Calculations on MnPt2Se6 (space group C2/m) (temperature: 300) with Boltzmann equation in the hybrid HSE06 yield an average phonon linewidth-to-frequency ratio at room temperature from the Boltzmann transport equation with HSE06 of 2.92 % and a coherence fraction κ$_C$/κ$_L$ at room temperature (HSE06, BTE) of 4.28 %.
With HSE06+D3, we obtain for rhombohedral ordered Hg$_{0.5}$Zn$_{0.5}$S (space group R3m) (temperature: 300) a κ$_L$ along the highest-κ$_L$ direction (BTE, HSE06, 300 K) of 3.35 W/mK, an average isotopically pure lattice thermal conductivity at room temperature (BTE, HSE06) of 2.97 W/mK, a fraction of the scattering of heat-carrying phonons arising from four-phonon (4ph) processes in an HSE06 Boltzmann transport calculation at room temperature of 27.9 %, a phonon mean free path at 50% cumulative lattice thermal conductivity at room temperature (BTE, HSE06) of 15.7 nm, a HSE06 lattice thermal conductivity in the a direction at room temperature from the phonon BTE of 3.35 W/mK and a κ$_{lat}$ along the b axis at room temperature from the phonon Boltzmann equation in HSE06 of 3.35 W/mK.
With r2SCAN meta-GGA, we obtain for trigonal ZnAlPS (space group P3m1) an E$_f$ of -0.85 eV per atom.
Calculations on AuBi2 (space group Pa-3) with r2SCAN+rVV10 yield a shear modulus of 20 GPa and a Young modulus of 54 GPa.
With r2SCAN meta-GGA, we obtain for trigonal Sr$_3$ZnTa$_2$O$_9$ (space group P$\bar{3}$m1) a mean atomic volume of 12.9 Å³/atom.
With r2SCAN meta-GGA, we obtain for tetragonal MgCdSn$_2$P$_4$ (space group I$\bar{4}$) a net magnetic moment μ of 0.00 μB per atom.
Calculations on rhombohedral Li$_2$Ca$_2$Cu$_{15}$ (space group R$\bar{3}$m) with r2SCAN meta-GGA yield a shear modulus of 46 GPa and a Young modulus of 121 GPa.
With perturbation theory (r2SCAN), we obtain for rhombohedral ordered CdTe$_{0.5}$S$_{0.5}$ (space group R3m) an optical dielectric constant (AMSET input) of 6.9.
Calculations on monoclinic Ba$_2$V$_2$Te$_2$O$_{11}$ (space group P2$_1$/m) with r2SCAN+U yield a net magnetic moment μ of 0.00 μB per atom.
With r2SCAN meta-GGA, we obtain for tetragonal PtCuGa$_4$ (space group P4/mmm) a computed energy gap of 0.00 eV.
With r2SCAN+rVV10, we obtain for K2ThS3 (space group C2/m) a B$_0$ of 38 GPa.
With Boltzmann equation in the hybrid HSE06, we obtain for tetragonal Cu$_2$ZnSnS$_4$ (space group I$\bar{4}$) (temperature: 300) a direction-averaged lattice thermal conductivity κ$_{lat}$ at room temperature from the HSE06 phonon BTE of 8.58 W/mK, a HSE06 Boltzmann-transport lattice thermal conductivity κ$_l$ along the poorest-conducting direction at room temperature of 8.35 W/mK, a ratio of maximum to minimum directional lattice thermal conductivity at room temperature from the Boltzmann transport equation with HSE06 of 1.08 and an average phonon linewidth-to-frequency ratio at room temperature from the Boltzmann transport equation with HSE06 of 2.76 %. Experimentally, it has a thermal conductivity of 5.1 W/(m K) (single crystal, 295 K, 3-omega method).
Calculations on the (210) face of orthorhombic RbAu$_3$Ga$_2$ (space group Pnma) with r2SCAN meta-GGA yield a WF of 3.19 eV.
Calculations on Na3HfTaSi3O12 (space group Cc) with HSE06 hybrid DFT yield a computed lowest direct bandgap of 5.77 eV, a computed electronic band gap E$_g$ with SOC included of 5.66 eV, a mass density of 4.38 g/cc and an energy above the convex hull of competing phases of 17 meV atom⁻¹.
With r2SCAN+rVV10 with independent particles and HSE06's gap, where absorption reaches 1 per μm, we obtain for monoclinic DySb$_3$S$_6$ (space group P2$_1$/m) (remark: by direct transitions alone, 0.09 eV above the indirect gap) a threshold energy hν for an absorption coefficient of 1 per micron of 1.62 eV.
With r2SCAN meta-GGA, we obtain for hexagonal Y$_2$CTe (space group P6$_3$/mmc) an E$_f$ of -1.09 eV per atom.